Calculated properties

According to r²SCAN, a neutral N interstitial in AlIn2ScN4 (space group #12) (supercell of 32 atoms) (remark: doubtful) has a theoretical widest band gap in the vicinity of the Fermi level of 1.056 eV.
According to GGA-PBEsol, the β-silver selenide(100) surface (film thickness 9.0 Å) has a theoretical energy band gap of 1.17 eV. Experiment gives bulk Ag2Se (P212121) a band gap of 0.07 eV (approximate).
At the GGA-PBEsol level, SnGeSi14 (space group #8) shows an avg. distance from Ge to its 4 NNs of 2.403 angstrom and an avg. distance from Sn to its 4 NNs of 2.521 angstrom.
According to MACE-MPA-0+D3(BJ) (machine-learned potential), the (11-20) surface of Al2CS (space group P3m1) (3.5 Å film) has a surface energy σ of 1.21 J/m2.
At the PET-MAD-S 1.6 (machine-learned potential) level, AlCuAg (space group #156) shows a Hill-averaged shear modulus GH of 34.64 GPa, a VRH Young's modulus of 93.33 GPa, a second-order elastic constant C11 of 151.3 GPa, a second-order elastic constant C12 of 80.70 GPa, a second-order elastic constant C13 of 63.92 GPa and a second-order elastic constant C33 of 198.7 GPa.
At the LDA level, Ni3TeP3Cl3 (space group #146) shows an average DOS within approximately ±0.2 eV of the Fermi level of 0.640 states/eV per atom.
At the PET-OMat-S (machine-learned potential) level, sodium yttrium sulfide (NaYS2) (space group #166) shows a cell volume per atom of 22.9 Å^3/atom. Experimentally, it has a volume of 22.49 Å³/atom (302 K, diffraction).
According to LDA, Ni substituting for Al in Al4As3P (space group P-43m) (1 in 16) (remark: doubtful: it includes the strain energy of another functional's geometry) has a substitution energy of 2.69 eV.
According to GGA-PBEsol, Zr substituting for Y in tetragonal YC2 (space group I4/mmm) (1 in 8) has a substitution energy of 0.61 eV.
At the WC level, the L12 Au3Pt(111) surface (film thickness 4.7 Å) (remark: doubtful: it includes the strain energy of another functional's geometry) shows a surface energy σ of 1.21 J/m2.
At the PET-OMat-S (machine-learned potential) level, NiCoSbI (space group #156) shows a formation energy of 0.09 eV/atom.
According to MACE-MPA-0 (machine-learned potential), the (100) surface of Ga2PAs (space group C2/m) (19.7 Å film) has a surface energy σ of 0.71 J/m2.
At the GGA-PBEsol level, the (11-20) surface of GeSiC2 (space group R3m) (9.5 Å film, hydrogen-capped) shows an EA of 2.72 eV.
At the LDA level, the SiGe(001) surface (space group #51) (H-capped slab of thickness 11.0 Å) shows an EA of 3.87 eV.
According to HSEsol, Si7Ge4Sn3 (space group #8) has a theoretical energy band gap of 0.78 eV.
At the PET-OMat-S (machine-learned potential) level, SnGeSTe (space group #160) shows a formation energy of -0.24 eV/atom.